Computed values

[r2SCAN+D3(BJ)] 2H-tungsten disulphide, under biaxial strain of +2% in the (0001) plane: volume per atom = 18.6 Å^3/atom [experiment: unstrained WS2 (P63/mmc): volume 17.68 Å³/atom (diffraction)]
[r2SCAN] La3LuO6 in P3m1, at 5 GPa: volume per atom = 14.9 Å^3/atom
[PBEsol] Ga2Al3P2Sb3 in R3m, at 6 GPa: volume per atom = 23.3 Å^3/atom
[r2SCAN] KAuS2 in P4/mbm: volume per atom = 24.8 Å^3/atom